DFT results

zinc-blende HgS; DFT (LDA); volume: 24.2 Å³/atom [measured: volume 25.05 Å³/atom (diffraction)]